Computed values

CdB2O4 [P21/c] by the Bethe-Salpeter equation (on r2SCAN's bands) → lowest singlet exciton binding energy from the Bethe–Salpeter equation 0.705 eV, energy of the first bright exciton relative to the lowest singlet exciton 455 meV, energy difference ΔE between the first non-dark singlet state and the lowest singlet state 455 meV, total oscillator strength of the first bright excitonic transition 0.98 per nm³, oscillator strength f of the lowest-energy bright exciton, maximized over light polarization 2.9 per nm³, E(S_1) − E(T_1) 124.2 meV
2H-molybdenum ditelluride [#194] by r2SCAN+rVV10 → theoretical smallest direct gap 1.09 eV; vs measured: smallest direct gap = 1.06 eV (spectroscopic ellipsometry)